Simulation summary

formula & symmetry & system & method & remark & result & experimental value \\
\hline
HfAl3 & C2/m & Ga substituting for Al (site 1 of 3), 1 in 24 & PBEsol & - & ΔE_sub -0.12 eV & - \\
SnBiSbTe4 & R3m & point defect Pb_Bi, 1 in 4 & r2SCAN+rVV10 & doubtful: it includes the strain energy of another functional's geometry & ΔE_sub -0.20 eV & - \\
GeSi2N4 & I-42d & V substituting for Ge, 1 in 4 & PBEsol & - & total spin moment per cell 1 μ_B; largest single-site spin moment (m_max) 0.911 μ_B & - \\
NiCu & C2/m & - & LDA & - & cell parameter a 8.115 angstrom; length of lattice vector b 2.454 angstrom; cell parameter along the c axis 4.260 angstrom; ρ_calc 9.719 g/cc; avg. NN distance rNN 2.417 angstrom; conventional-cell β 100.0 deg & - \\
germanium dioxide (GeO2) & P6_422 & - & rigid-ion Morse (force field) & - & V/N 17.1 Å^3/atom & GeO2 (P42/mnm): volume = 9.26 Å³/atom (diffraction) \\
Cd4HgTe5 & Imm2 & (100) facet, 6.9 Å film & PBEsol & - & calculated minimum direct band gap 1.312 eV & bulk Cd4HgTe5 (alloy, F-43m): band gap = 1.05 eV (300 K, optical transmission) \\
KSr2AsI2 & P-6m2 & (11-20) facet, 6.7 Å film & HSE06@PBE & - & calculated band gap Eg 0.79 eV & - \\
wurtzite aluminum phosphide & - & point defect Sn_Al, 5.56% Sn & LDA & - & cell parameter a 3.862 angstrom; cell parameter along the c axis 6.297 angstrom; average of the 4 shortest interatomic distances from the doping site 2.526 angstrom; relative change in mean atomic volume 1.222 % & - \\
dihafnium sulfide (Hf2S) & P6_3/mmc & (10-10) facet, 11.7 Å film & PBE & - & specific surface energy 2.03 J/m^2 & - \\
In4AlGaAs6 & Cm & - & PBEsol & - & In2GaAs3–In2AlAs3 mixing energy (Imm2 endmembers as reference) 0.663 meV atom⁻¹ & - \\
hcp cadmium & - & (10-10) facet, 12.7 Å film & PBEsol & - & density of electronic states g(E) within roughly 0.4 eV on either side of the Fermi level 0.311 states/eV per atom & - \\
ZnCd3P8 & C222 & - & PBEsol & - & ρ_calc 4.337 g/cc; avg. NN distance rNN 2.316 angstrom; cell parameter a 10.54 angstrom; length of lattice vector b 10.85 angstrom; cell parameter along the c axis 4.357 angstrom; mean interatomic distance between cadmium and its 4 nearest neighbouring atoms 2.598 angstrom & - \\
GdN & Fm-3m & (001) surface, 9.8 Å film & PBEsol & - & net magnetic moment μ 3.50 Bohr magnetons per atom & - \\
Heusler TiRu2Al & Fm-3m & (110) surface, 17.0 Å film & PBEsol & - & avg. NN distance rNN 2.566 angstrom; z_max − z_min of the slab's atomic positions 14.97 angstrom; shortest interatomic distance d_min 2.501 angstrom & - \\
ZrTiSi4 & F222 & (110) surface, 6.4 Å film & PET-MAD-S 1.6 (machine-learned potential) & - & specific surface energy 2.12 J/m^2 & - \\
GeLuScTiO6 & R3 & Zr substituting for Lu, 1 in 4 & LDA & - & calculated largest spacing between adjacent energy levels near the Fermi level 1.665 eV; calculated energy gap between occupied and unoccupied states 0.000 eV & - \\
SnSi5C6 & P31m & Fe substituting for Si (site 2 of 2), 1 in 15 & r²SCAN & - & total spin moment per cell 4 μ_B; largest single-site spin moment (m_max) 3.304 μ_B & - \\
MnP-type nickel germanide & - & (100) facet, 5.3 Å film & LDA & - & WF 4.73 eV & - \\
CaZrCo4Si4 & C2/m & (010) facet, 3.8 Å film & PBEsol & - & WF 4.32 eV & - \\
wurtzite ZnTe & P63mc & (11-20) surface, 6.5 Å film & PBE & - & ionization energy 5.49 eV & ZnTe (F-43m): ionisation energy = 5.79 eV \\
W4SSe7 & P3m1 & point defect S_W[0] (site 4 of 4), 36-atom cell & PBE+D3(BJ) & - & mean outward relaxation of the nearest neighbours around the defect 0.063 angstrom; maximum atomic displacement in the host lattice 0.115 angstrom & - \\
Sb4SeSTe4 & - & sheet & revPBE & doubtful: it includes the strain energy of another functional's geometry & E_f -0.12 eV atom⁻¹ & - \\
titanium disulfide (TiS2) & - & point defect Vac_S[0] in a sheet, 48-atom cell, Ti-rich & PBE & doubtful: it includes the strain energy of another functional's geometry & defect formation energy -0.67 eV & - \\
FeCo2Ni3 & P4mm & (110) facet, 5.2 Å film & r²SCAN & - & density of electronic states g(E) within roughly 0.2 eV on either side of the Fermi level 0.878 states/eV per atom; spin polarisation in the vicinity of the Fermi level -68.96 %; largest single-site spin moment (m_max) 3.129 μ_B & - \\